compound & symmetry & case & method & calculated band gap [eV] & experiment \\
\hline
calcium magnesium fluoride CaMgF4 & Pmn21 & on the lattice of SrMgF4 & HSE06@PBE & 7.8 & - \\
ZnMgSSe & Pmm2 & - & GGA-PBEsol & 1.8 & - \\
scandium aluminum nitride ScAlN2 & P3m1 & - & HSE & 4.4 & - \\
NbSn3S8 & - & sheet & WC & 0.0 & - \\
indium gallium aluminum phosphide InGaAl2P4 & P-42m & -1.2% uniaxial strain along [001] & HSE06@PBE & 2.3 & - \\
scandium cobalt telluride Sc6CoTe2 & P-62m & -1% uniaxial strain along [0001] & GGA-PBEsol & 0.0 & - \\
barium strontium titanium oxide BaSrTi2O6 & Amm2 & - & HSE & 3.4 & BaSrTi2O6 (alloy, Pm-3m): band gap 3.46 eV (film, optical absorption edge) \\
PtSTe & Cm & - & GGA-PBEsol & 0.0 & - \\
stannite SnZnCu2Se4 & - & +1.6% biaxial strain in the (001) plane & HSE & 0.5 & unstrained SnZnCu2Se4 (I-4): band gap 1.0 eV (direct) \\
AlOCl & - & sheet, on the lattice of VOCl & PBE+U & 5.4 & - \\
rock-salt NaCl & Fm-3m & - & GW (G0W0@PBE) & 8.1 & band gap 8.5 eV \\
tin silicide Sn3Si5 & Cm & at 8 GPa & r²SCAN & 0.0 & - \\
ZnTe & P63mc & - & HSE06@PBE & 1.9 & ZnTe (cubic, F-43m): band gap 2.26 eV (300 K) \\
yttrium indium aluminum nitride YInAlN3 & P3m1 & - & B3LYP & 3.2 & - \\
ZrTiSe2Te2 & - & sheet, +1.5% biaxial strain in its plane & PW91 & 0.0 & - \\
cadmium tin oxide CdSnO3 & R32 & - & LDA & 0.5 & CdSnO3 (perovskite): band gap 3.0 eV \\